1. Zn2SnGeO6 in R3, -4.5% biaxial strain in the (0001) plane, other dimensions held: DFT-PBE energy relative to the unstrained cell 72.94 meV/atom, mean in-plane stress, positive in tension -26.07 GPa
2. Hg2Zn2S3Te in P3m1: PET-OMAD-S (machine-learned potential) volume 24.0 Å³/atom
3. Cs₂GeI₆ in Fm-3m: DFT-PBEsol (remark: doubtful) elastic constant C11 6.52 GPa, elastic constant C12 9.28 GPa, elastic constant C44 5.03 GPa
4. TaNb3As2P2 in Cm, +0.75% biaxial strain in the (010) plane: DFT-PBEsol volume 16.4 Å³/atom
5. RbKH₄N₂ in Pm, ε = +1.5% along [100], all other strain components zero: DFT (LDA) mean distance to the nearest neighbour 1.469 Å, shortest distance from K to its first shell of neighbours 2.776 Å, longest distance from K to its first shell of neighbours 3.046 Å
6. V₂H in I4₁/amd: DFT-PBEsol density of states within about 0.4 eV of the Fermi level 0.682 states/eV per atom
7. KI in Fm-3m, -1% uniaxial strain along [110]: DFT-PBEsol (remark: without LO-TO splitting) top optical phonon 101 cm-1; vs observed: KI (Fm-3m): highest zone-centre phonon = 101 cm⁻¹ (film, far-infrared transmission)
8. Ga₂InP₂As in Imm2: PBE0@PBE theoretical smallest direct gap 2.170 eV
9. TiSiO₄ in P2, -2.4% uniaxial strain parallel to [010]: DFT-PBEsol energy relative to the unstrained cell 2.237 meV/atom, uniaxial stress, positive in tension -1.780 GPa
10. HfTaSe₂Te₂, freestanding sheet: rVV10 (remark: doubtful) work function 4.46 eV
11. Al₂TeO₆ in P-42₁m: MACE-MPA-0+D3(BJ) (machine-learned potential) energy of formation -2.23 eV/atom
12. VN in P6₃/mmc: DFT-PBEsol lowest optical phonon at the zone centre (negative if imaginary) 257.4 cm⁻¹